Q: What does r2SCAN+rVV10 give for K(BF4)Xe2 in I-4?
A: The E_f is -2.4 eV per atom.

Q: What does HSE06 give for AlZnLiSb₂ in P4̄m2?
A: The E_f is -0.3 eV per atom.

Task: estimate the r²SCAN result for Ni₄TaHf₇ in Imma.
Answer: E_f -0.3 eV per atom

Task: estimate the HSE06 result for Th₃GeO₈ in P4/nbm.
Answer: E_f -3.4 eV per atom

Task: estimate the r2SCAN+rVV10 result for AlTiHfB₆ in P6̄m2.
Answer: E_f -0.7 eV per atom

Q: What does r2SCAN+rVV10 give for Bi₂Ge₃Te₆ in Cm?
A: The E_f is -0.1 eV per atom.
Experimentally, Bi2Ge3Te6 (R-3m) has a formation enthalpy of -266.9 kJ/mol (powder, 298 K, EMF of concentration cells).

Q: What does r²SCAN give for ScPt2In2 in P63/mmc?
A: The E_f is -0.8 eV per atom.

Task: estimate the r²SCAN result for PdAg3H in P4/mmm.
Answer: E_f 0.0 eV per atom

Task: estimate the r2SCAN+rVV10 result for Zr(SeO3)2 in Pa-3.
Answer: E_f -1.8 eV per atom
As measured, Zr(SeO3)2 (phase not stated) has a formation enthalpy of -1609.5 kJ/mol, or -1.8535 eV/atom (298.15 K, HF solution calorimetry).

Q: What does r2SCAN+rVV10 give for Sn₄AlInK₂ in Cc?
A: The E_f is -0.2 eV per atom.

Task: estimate the r2SCAN0 result for ScSe₂ in C2/m.
Answer: E_f -1.7 eV per atom

Task: estimate the r2SCAN+U result for V₂SiO₄ in Pmma.
Answer: E_f -2.5 eV per atom

Q: What does r2SCAN+rVV10 give for NaGeNbO5 in P21/c?
A: The E_f is -2.4 eV per atom.

Task: estimate the r2SCAN+U result for NiPbO₃ in R3̄.
Answer: E_f -1.1 eV per atom

Task: estimate the r2SCANh result for InBiO₃ in Pnma.
Answer: E_f -1.5 eV per atom

Task: estimate the r2SCAN+rVV10 result for CaO₂ in I4₁/acd.
Answer: E_f -2.2 eV per atom
In the lab, CaO2 (I4/mmm) shows a formation enthalpy of -661 kJ/mol (298 K).

Q: What does HSE06 give for Aurivillius-phase Ta₂Bi₂SrO₉ in Cmc2₁?
A: The E_f is -2.4 eV per atom.

Q: What does r2SCAN+rVV10 give for Pt₃Te₈ in R3̄?
A: The E_f is -0.3 eV per atom.

Q: What does r2SCAN+U give for AuCo₂O₄H in R3̄m?
A: The E_f is -1.0 eV per atom.

Q: What does r2SCAN+rVV10 give for RuZrRhTmTe₂ in R3m?
A: The E_f is -1.0 eV per atom.

Q: What does r²SCAN give for Ge₂N₃H in P3̄?
A: The E_f is -0.2 eV per atom.

Task: estimate the r²SCAN result for Fe2Ga3N5 in Cmc21.
Answer: E_f -0.4 eV per atom

Task: estimate the r²SCAN result for Li2Ca5Sc4O10 in R-3m.
Answer: E_f -3.0 eV per atom

Q: What does GGA-PBEsol give for PdBa₂ in P4₂/mnm?
A: The E_f is -0.4 eV per atom.

Q: What does r2SCAN+rVV10 give for Y₃Sb₂Te in Immm?
A: The E_f is -1.5 eV per atom.

Q: What does r²SCAN give for V₂HfCaO₈ in I4̄?
A: The E_f is -3.1 eV per atom.

Q: What does r2SCANh give for Mg₂Ga₂C₅N₁₀ in C2/c?
A: The E_f is -0.3 eV per atom.

Q: What does r²SCAN give for NaCl-type LaO?
A: The E_f is -3.0 eV per atom.

Q: What does HSE06 give for ordered Ga₀.₁₂₅Al₀.₈₇₅N in Cm?
A: The E_f is -1.4 eV per atom.

Task: estimate the HSE06 result for Al₂Mg₃SrSi₂O₁₀F₂ in C2.
Answer: E_f -3.2 eV per atom

Task: estimate the GGA-PBEsol result for TiSc₂N₃ in Immm.
Answer: E_f -2.0 eV per atom

Q: What does r²SCAN give for YC in Cm?
A: The E_f is -0.4 eV per atom.